formula	symmetry	system	method	remark	result	lab value
Ti2CN	#123	(100) plane strained biaxially by +0.5%	PBE	-	D(E) averaged from about 0.2 eV below to about 0.2 eV above EF 0.323 states/eV per atom; mean carrier speed at the Fermi energy 5.869 10⁵ m/s; ΔE vs. the undeformed cell 0.815 meV/atom; direction-averaged in-plane stress σip (positive for tension) 2.825 GPa	-
sulvanite-type Cu3TaS4	#215	-	PET-MAD-S 1.6 (machine-learned potential)	-	volume per atom 20.8 Å³/atom	-
ScInN2	#187	+3.6% [0001] uniaxial strain	PBEsol	-	average lateral strain -0.872 %	-
YInGaN3	#107	-	mBJ	-	CBM effective mass 0.13 m₀	-
wurtzite AlN	#186	+0.5% [0001] uniaxial strain	PBEsol	-	cell parameter a 3.110 angstrom; unit-cell edge length c 5.009 angstrom; D_calc 3.244 g/cc; mean NN distance 1.892 angstrom; shortest Al–X distance (X in the first shell) 1.892 angstrom; first-shell Al bond distance (max.) 1.907 angstrom	unstrained AlN (P63mc): a = 3.112, c = 4.98 Å, density 3.23 g/cm³ (298 K)
Sr2H2ClBr	P4mm	+1.6% uniaxial strain along [100]	PW91	-	theoretical energy band gap 4.07 eV	-
cubic perovskite CaSnO3	#221	-	CHGNet 0.3.0 (machine-learned potential)	-	Hill shear modulus 70.51 GPa; Young's modulus (Voigt–Reuss–Hill average) 187.7 GPa; C11 328.2 GPa; C12 114.1 GPa; C44 53.00 GPa; Voigt-Reuss-Hill Poisson ratio ν_VRH 0.331	CaSnO3 (Pnma): shear modulus 88 GPa (powder, ultrasonic interferometry)
TiTaSi4	C2/m	-	rSCAN	-	D(E) averaged from about 0.4 eV below to about 0.4 eV above EF 0.379 states/eV per atom	-
RbLaS2	R-3m	-2% biaxial strain in the (0001) plane	HSE06@PBE	-	theoretical energy band gap 3.45 eV	RbLaS2 (R-3m): band gap 3.84 eV (doped, band edge in photoluminescence excitation)
FeCoPdNi	#47	ε = -3% along [100], all other strain components zero	EAM (force field)	-	ΔE vs. the undeformed cell 6.706 meV/atom; axial stress under uniaxial loading (tensile positive) -5.913 GPa	-
Sn2Ge2Se3Te	#6	-	rev-vdW-DF2	-	reciprocal of the direction-averaged inverse hole effective mass 0.242 m₀; Hill shear modulus 15.74 GPa; Young's modulus (Voigt–Reuss–Hill average) 39.37 GPa; Voigt-Reuss-Hill Poisson ratio ν_VRH 0.251	-
Y4MgZnS8	#216	-	HSE06@PBE	-	theoretical energy band gap 2.20 eV	-
TaAlCSi	R3m	-	PET-OMat-S (machine-learned potential)	-	formation energy per atom -0.17 eV/atom	-
K2CuSbCl6	#225	-	PBEsol	-	volume per atom 26.1 Å³/atom	-
SnSi11	#8	pressurized to 4 GPa	r2SCAN	-	theoretical minimum direct band gap 0.191 eV	-
SnSeS	#156	-	vdW-DF2	doubtful: the gap is so narrow that the bands may be inverted	CBM effective mass 0.07 m₀	-
Cr2Te3	#148	(11-20) plane strained biaxially by +0.5%	MACE-MPA-0 (machine-learned potential)	-	ΔE vs. the undeformed cell 0.304 meV/atom; direction-averaged in-plane stress σip (positive for tension) 0.375 GPa	-
SnSe	-	sheet	HSE06	-	ionization energy 4.92 eV	-
MgZn7O8	#8	ε = +3% along [100], all other strain components zero	PBEsol	-	mean NN distance 1.990 angstrom; shortest Mg–X distance (X in the first shell) 1.979 angstrom; first-shell Mg bond distance (max.) 2.005 angstrom	-
Ge6SiC5	Cm	-	LDA	-	D(E) averaged from about 0.4 eV below to about 0.4 eV above EF 0.207 states/eV per atom	-
In2GaAlO6	Cm	-	PBE	without LO-TO splitting	highest optical phonon frequency at Γ 691 cm-1	-
Cd4HgS5	#44	(001) plane strained biaxially by +2%	r²SCAN+rVV10	-	theoretical energy band gap 1.01 eV	-
SmLaSb2Te2	#99	-	PBEsol	-	magnetization M 0.87 Bohr magnetons per atom	-
YSc2In2N5	#44	(001) plane strained biaxially by +1.6%	PBEsol	-	softest optical mode frequency at q = 0 (negative if unstable) 94.11 cm-1	-
MnCoNi2	#47	-1% [100] uniaxial strain	MEAM (force field)	-	ΔE vs. the undeformed cell 0.756 meV/atom; axial stress under uniaxial loading (tensile positive) -2.175 GPa	-
Ca2PCl	P3m1	-	PBEsol	without LO-TO splitting	highest optical phonon frequency at Γ 270 cm-1	-
Ba3NSb	Pm-3m	on the lattice of Sr3NSb	PBE0	-	theoretical energy band gap 0.78 eV	-
FeCoPt2	#225	-	PBEsol	not the ground state	D(E) averaged from about 0.2 eV below to about 0.2 eV above EF 1.451 states/eV per atom; mean carrier speed at the Fermi energy 2.471 10⁵ m/s; spin polarisation in the vicinity of the Fermi level -82.13 %; C11 133.0 GPa; C12 278.2 GPa; C44 128.7 GPa	-
Sn3GeSi2N8	C2	+1.6% uniaxial strain along [010], other dimensions held	PBE	-	CBM effective mass 0.18 m₀	-
La2NiSiS6	P4/mmm	at 5 GPa	PBEsol	-	cell parameter a 4.465 angstrom; unit-cell edge length c 8.888 angstrom; D_calc 5.220 g/cc; mean NN distance 2.394 angstrom	-
In5AlSb6	#156	using the Ga5AlSb6 cell parameters	PBEsol	-	theoretical minimum direct band gap 0.626 eV	-
YTaAg3Ga3	P-4m2	+1.5% biaxial strain in the (110) plane, other dimensions held	PBEsol	-	ΔE vs. the undeformed cell 5.529 meV/atom; direction-averaged in-plane stress σip (positive for tension) 3.324 GPa	-